Calculations on HfGeSiO6 in P2 with PBEsol yield an electron band mass of 0.64 m₀.

Calculations on an ultrathin sheet of GaTe with PBE yield an electron band mass of 0.28 m₀.

With r²SCAN+D3(BJ)-ATM, we obtain for ordered K<sub>0.5</sub>Li<sub>0.5</sub>AuS in #38 a hole effective mass (harmonic mean over directions) of 0.939 m₀.

Calculations on Al<sub>3</sub>Ga<sub>4</sub>As<sub>7</sub> in #160 with PET-MAD-S 1.6 (machine-learned potential) (remark: without LO-TO splitting) yield an ω<sub>max</sub>(Γ) of 383 cm^-1.

With SevenNet-l3i5 (machine-learned potential), we obtain for VNbWSi<sub>6</sub> in #3 a heat of formation of -0.42 eV atom⁻¹.

With r2SCAN, we obtain for ThGa2 in P6/mmm a DOS within ~0.2 eV of E<sub>F</sub> of 0.240 states/eV per atom and an average Fermi velocity of 4.887 10⁵ m/s.

With PBE, we obtain for Zn2Ta2O7 in C2/m a density of 6.516 g/cc, a mean nearest-neighbour distance of 1.896 angstrom, an a-axis lattice constant of 6.792 angstrom, a lattice parameter b of 8.675 angstrom, a unit-cell parameter c of 5.398 angstrom and a β angle of the conventional unit cell of 104.3 deg.

Calculations on PdIr<sub>3</sub>GeSi<sub>3</sub> in #6 with r2SCAN (remark: doubtful: it includes the strain energy of another functional's geometry) yield a heat of formation of -0.63 eV atom⁻¹.

Calculations on hieratite (K<sub>2</sub>SiF<sub>6</sub>) (-0.8% uniaxial strain along [001]) with BLYP yield an electron band mass of 0.55 m₀.

With LDA, we obtain for MnCr<sub>2</sub>Sb<sub>3</sub> in #164 (remark: doubtful) a total magnetic moment per atom of 0.31 μB per atom.

Calculations on Cd4SSeTe2 in P3m1 (-1.5% biaxial strain in the (0001) plane) with Stillinger-Weber (force field) yield an energy relative to the unstrained structure of 3.917 meV/atom and a mean in-plane stress σ<sub>∥</sub> (positive = tensile) of -1.404 GPa.

Calculations on AuAgGa2 in Fm-3m (at 12 GPa) with PBE yield a cell volume per atom of 16.1 A^3/atom.

Calculations on Cd<sub>6</sub>STe<sub>5</sub> in #8 with HSE06@PBE yield a calculated minimum vertical band gap of 1.104 eV.

Calculations on Pd<sub>3</sub>V in #139 with PBEsol yield a total magnetic moment per atom of 0.23 μB per atom.

Experimentally, unstrained AlP (F-43m) has an electronic permittivity of 7.54 and a refractive index of 2.97 (at the band gap energy). With PBE, we obtain for B3 AlP (+0.8% biaxial strain in the (110) plane) a lowest ω<sub>opt</sub>(Γ) (< 0 if imaginary) of 418.4 cm^-1, an orientationally averaged electronic relative permittivity ε<sub>r</sub>,∞ of 8.172 and a long-wavelength refractive index n<sub>∞</sub> averaged over polarisation directions of 2.859.

Calculations on Be<sub>3</sub>HgCdSe<sub>5</sub> in #44 (-2.4% uniaxial strain along [100]) with vdW-DF2 yield a hole effective mass (harmonic mean over directions) of 0.339 m₀.

With PBEsol, we obtain for VTaS<sub>5</sub> in #107 a heat of formation of -0.42 eV atom⁻¹.

Calculations on Cu<sub>2</sub>NiCo<sub>2</sub> in #160 with MACE-MPA-0 (machine-learned potential) yield a bulk elastic modulus of 169 GPa.

Calculations on Ba3HfTi2O9 in P4mm with WC yield a calculated minimum vertical band gap of 2.015 eV.

Calculations on BaAl2HfO6 in I-42m with SevenNet-l3i5 (machine-learned potential) yield a cell volume per atom of 11.0 A^3/atom.

When Al5C3N (alloy, P63/mmc) is measured, the band gap is 2.2 eV. Calculations on Al<sub>5</sub>C<sub>3</sub>N in #186 with HSE06@PBE yield a calculated energy gap of 1.77 eV.

As measured, unstrained ZrO2 (tetragonal, P42/nmc) has a band gap of 5.8 eV. With HSE06@PBE, we obtain for ZrO<sub>2</sub> in #137 (+2% biaxial strain in the (110) plane) a calculated energy gap of 6.03 eV.

Calculations on BaSrTi2O6 in P4/mmm with r2SCAN yield a heat of formation of -3.46 eV atom⁻¹.

Calculations on In6AlPAs6 in Cm (-1% biaxial strain in the (010) plane) with PBEsol yield an energy relative to the unstrained structure of 1.788 meV/atom and a mean in-plane stress σ<sub>∥</sub> (positive = tensile) of -1.091 GPa.